Calculated properties

* CdO (space group P63/m, no. 176): GW (G₀W₀@HSE06) theoretical smallest direct gap 1.183 eV; vs observed: CdO (Fm-3m): smallest direct gap = 2.29 eV (polycrystal, Burstein-shifted, degenerate n-type, 0.9-1.6e20 electrons per cm3, photocurrent quantum-yield spectra)
* hexagonal MnCoGe (space group P63/mmc), +2.4% biaxial strain in the (10-10) plane, other dimensions held: PBEsol (remark: without LO-TO splitting) highest zone-center phonon 281 cm⁻¹
* Ti2VSiC4 (space group P3m1, no. 156): r2SCAN (remark: without LO-TO splitting) highest zone-center phonon 788 cm⁻¹
* Pd2La2PSbO2 (space group P4mm, no. 99): PBEsol density 7.527 g/cm³, mean distance to the nearest neighbour 2.409 Å, lattice constant a 4.197 Å, lattice constant c 8.456 Å, mean distance from the Sb site to its 4 nearest neighbours 2.639 Å
* HfLa2BaO6 (space group R3, no. 146), using the SrLa2HfO6 cell parameters: PBEsol mean distance to the nearest neighbour 2.173 Å, mean distance from the Ba site to its 6 nearest neighbours 2.615 Å
* Co2YP2 (space group I4/mmm, no. 139), -2.4% biaxial strain parallel to (100), zero out-of-plane strain: PBEsol lowest optical phonon at the zone centre (negative if imaginary) 192.8 cm⁻¹
* FeFrF6 (space group R-3, no. 148): HSE06 theoretical band gap 4.13 eV
* scheelite-type VLuO4, biaxial ε∥ = -1.2%, (110) plane: r2SCAN (remark: without LO-TO splitting) highest zone-center phonon 853 cm⁻¹; vs observed: unstrained VLuO4 (I41/a): highest zone-centre phonon = 830 cm⁻¹ (Raman)
* ordered Hf0.5Ti0.5W2 (space group F-43m, no. 216): r2SCAN formation energy -0.06 eV per atom
* Fr2PI4Br (space group I4mm): HSE06 density 4.398 g/cm³, mean distance to the nearest neighbour 2.982 Å, lattice constant a 8.693 Å, lattice constant c 10.64 Å, mean distance from Br to its nearest neighbour 2.251 Å, mean distance from I to its nearest neighbour 2.803 Å
* PbSrBr3Cl (space group Pmm2, no. 25): PBEsol formation energy -1.70 eV per atom
* AuRbClF2 (space group C2/m, no. 12): rev-vdW-DF2 volume 24.2 Å³ per atom
* GaFe2Ti3 (space group P4/mmm, no. 123): PBEsol (remark: without LO-TO splitting) highest zone-center phonon 341 cm⁻¹
* SnCd4GeO8 (space group C2/m, no. 12), biaxial ε∥ = +0.5%, (010) plane: r2SCAN (remark: without LO-TO splitting) highest zone-center phonon 634 cm⁻¹
* CuNiIr (space group I4mm, no. 107), using the CoNiCu cell parameters: PBEsol+SOC density of states within about 0.2 eV of the Fermi level 1.140 states/eV per atom
* MgZr3Ti2 (space group P4/mmm): PET-OMat-S (machine-learned potential) shear modulus (Hill average) 28.24 GPa, Young's modulus (Hill average) 74.82 GPa, elastic constant C11 124.7 GPa, elastic constant C12 45.97 GPa, elastic constant C13 52.90 GPa, elastic constant C33 92.43 GPa